Calculated properties

When monoclinic ordered W₀.₅Mo₀.₅Te₂ [#12] (uniaxial ε_[010] = +1.5%, ε_⊥ = 0) is calculated with AM05, the calculated minimum direct band gap is 0.970 eV.
When Mg3Al2N4 [C2/c] (-0.75% biaxial strain in the (010) plane) is calculated with PBE+D3(BJ), the calculated minimum direct band gap is 2.879 eV.
We ran DFT-PBE on HfZrTi2S8 [Cmm2] (remark: doubtful: the gap is so narrow that the bands may be crossed or inverted) and found that its calculated minimum direct band gap is 0.174 eV.
When trigonal ordered In₀.₅Ga₀.₅Te [#156] is calculated with HSE06@PBE, the calculated minimum direct band gap is 0.812 eV.
When rhombohedral ordered Hg₀.₅Zn₀.₅S₀.₅Se₀.₅ [#160] is calculated with AM05 (remark: doubtful: the gap is so narrow that the bands may be crossed or inverted), the calculated minimum direct band gap is 0.055 eV.
When hexagonal B₂NP [#187] (1.5 GPa) is calculated with HSE06@PBE, the calculated minimum direct band gap is 0.667 eV.
We ran revPBE+D3(BJ) on orthorhombic potassium sodium silver chloride (K₄NaAgCl₆) [#65] ([010]–[001] shear strain: +1.12%) and found that its calculated minimum direct band gap is 3.652 eV.
When trigonal gallium aluminum nitride (Ga₅AlN₆) [#157] (+1.5% equibiaxial strain in (0001)) is calculated with HSE06@PBE, the calculated minimum direct band gap is 3.115 eV.
We ran LAK on monoclinic tin zinc oxide (Sn₂ZnO₃) [#12] and found that its calculated minimum direct band gap is 2.025 eV.
We ran GLLB-SC on BaSrHfTiO6 [Cm] (+2% uniaxial strain along [001], other dimensions held) and found that its calculated minimum direct band gap is 4.663 eV.
We ran HSE06@PBE on rock salt TlBr (lattice fixed to that of TlCl) and found that its calculated minimum direct band gap is 2.473 eV. Experiment gives unstrained TlBr (Pm-3m) a smallest direct gap of 3.02 eV.
When rhombohedral ordered PbS₀.₅Se₀.₅ [#166] ([11̄00]–[0001] shear strain: +1.5%) is calculated with revPBE, the calculated minimum direct band gap is 0.525 eV. Experimentally, unstrained PbS0.5Se0.5 (alloy, Fm-3m) has a band gap of 0.33 eV (300 K).